First-principles data

hybrid DFT (HSE06) predicts that Pb2SnSe3 [Immm] has a calculated energy band gap of 0.24 eV. Experiment gives Pb2SnSe3 (alloy, Fm-3m) a band gap of 0.1 eV (film, doped, 2 K, infrared Landau-level magneto-spectroscopy). DFT (r2SCAN) predicts that cupric tungstate [P-1, triclinic] has a calculated energy band gap of 1.67 eV. Experimentally, CuWO4 (phase not stated) has a band gap of 2.3 eV (approximate, n-type). hybrid DFT (HSE06) predicts that Tl2(HF2)2F [P-1, triclinic] has a calculated energy band gap of 3.54 eV. hybrid DFT (HSE06) gives AuBS2 [C2/c, monoclinic] a calculated energy band gap of 2.27 eV. hybrid DFT (HSE06) predicts that Sc3PuS6 [P21/m, monoclinic] has a calculated energy band gap of 1.47 eV. hybrid DFT (HSE06) gives ScTa(PO4)2(SO4) [Cc] a calculated energy band gap of 4.93 eV. hybrid DFT (HSE06) predicts that CsNaCoBr4 [P21/m] has a calculated energy band gap of 4.20 eV. hybrid DFT (HSE06) gives dicalcium iron hexahydride [Fm-3m, cubic] a calculated energy band gap of 3.91 eV. hybrid DFT (HSE06) gives CuGe2P3 [Imm2, orthorhombic] a calculated energy band gap of 0.33 eV. Experiment gives CuGe2P3 (phase not stated) a band gap of 0.9 eV (298 K). hybrid DFT (HSE06) gives GdAuS2 [R-3m, rhombohedral] a calculated energy band gap of 2.75 eV. hybrid DFT (HSE06) gives MgMn2GaO6 [P1, triclinic] a calculated energy band gap of 1.14 eV. DFT (r2SCAN) gives YbHfP2 [R-3m, rhombohedral] a calculated energy band gap of 0.00 eV. r2SCAN+rVV10 predicts that Fr2As2P [Fmmm, orthorhombic] has a calculated energy band gap of 0.67 eV. hybrid DFT (HSE06) predicts that strontium tellurite [C2, monoclinic] has a calculated energy band gap of 4.71 eV. DFT (r2SCAN) predicts that Mg4TiPd5 [P4/mmm, tetragonal] has a calculated energy band gap of 0.00 eV. DFT (r2SCAN) gives Sc2Pd5Au5 [C2/m, monoclinic] a calculated energy band gap of 0.00 eV. DFT (r2SCAN) predicts that CaMoON2 [P1] has a calculated energy band gap of 1.24 eV. hybrid DFT (HSE06) predicts that calcium diamide [P21/c, monoclinic] has a calculated energy band gap of 4.19 eV. hybrid DFT (HSE06) gives Rb4IrO5 [I4, tetragonal] a calculated energy band gap of 2.40 eV. hybrid DFT (HSE06) gives C4H8CuN2O6 [P21/c, monoclinic] a calculated energy band gap of 4.32 eV. hybrid DFT (HSE06) gives K2MoF6 [P-3m1, trigonal] a calculated energy band gap of 2.11 eV. r2SCAN+U predicts that CsCr(PO4)2 [C2/m] has a calculated energy band gap of 0.00 eV. r2SCAN+rVV10 predicts that Tl4Ce3ScS8 [R-3m] has a calculated energy band gap of 0.64 eV. hybrid DFT (HSE06) predicts that MnGeO [P1, triclinic] has a calculated energy band gap of 0.00 eV. DFT (r2SCAN) predicts that PdCr6S8 [R-3, rhombohedral] has a calculated energy band gap of 0.13 eV. GW (G0W0@r2SCAN) gives SrCrF4 [I4/mcm] a calculated energy band gap of 5.54 eV. hybrid DFT (HSE06) gives YSc2Rh9 [R-3m] a calculated energy band gap of 0.00 eV. DFT (r2SCAN) predicts that LaCr4Al8 [I4/mmm, tetragonal] has a calculated energy band gap of 0.00 eV. hybrid DFT (HSE06) predicts that Pb5Cu(SeO3)4Cl4 [C2/c, monoclinic] has a calculated energy band gap of 3.29 eV. DFT (r2SCAN) predicts that YScCS [R3m, rhombohedral] has a calculated energy band gap of 0.00 eV. hybrid DFT (HSE06) predicts that Rb2NiSnF6 [Fm-3m, cubic] has a calculated energy band gap of 4.45 eV. DFT (r2SCAN) gives barium ethanedioate [P-1, triclinic] a calculated energy band gap of 3.57 eV.